InAl2NAs2 (Imm2); PET-OMat-S (machine-learned potential); average volume per atom 20.2 Å3/atom
Ta2WSi6 (#21); WC; N(E) within ~0.2 eV of EF 0.305 states/eV per atom
RuGa2 (Fddd); LDA (remark: doubtful: the gap is so narrow that the bands may be crossed or inverted); calculated band gap 0.12 eV [lab value: optical gap 0.85 eV (300 K, direct)]
Li2InYSe4 (#10); r2SCAN (remark: doubtful); average ε∞ 6.987; long-wavelength index of refraction (isotropic average) 2.643
Hf3Zn (#123); LDA (remark: without LO-TO splitting); highest phonon wavenumber at q = 0 (without LO–TO splitting) 173 cm^-1
FeCoPd2P2 (P-4m2); HSE06; average volume per atom 12.2 Å3/atom
Ba3LaO4 (C2/m); PBEsol; lowest optical phonon frequency at Γ (imaginary shown as negative) 76.59 cm^-1
Ga4Se2Te3S (#1); BLYP (remark: doubtful: it includes the strain energy of another functional's geometry); mixing energy relative to Ga2SeTe2 and Ga2SeS2 in the Imm2 structure 16.37 meV atom⁻¹
HfTaAg (#129); optB88-vdW; formation enthalpy -0.07 eV per atom
AlAsS4 (#82); r2SCAN+D4; lowest optical phonon frequency at Γ (imaginary shown as negative) 103.1 cm^-1; average ε∞ 5.193; long-wavelength index of refraction (isotropic average) 2.279; ne − no 0.057
CsRbSn2O3 (#166); PBEsol; calculated min. direct gap 0.974 eV
KScS2 (#164); HSE06; average volume per atom 23.3 Å3/atom [lab value: KScS2 (R-3m): volume 22.76 Å³/atom (292 K, diffraction)]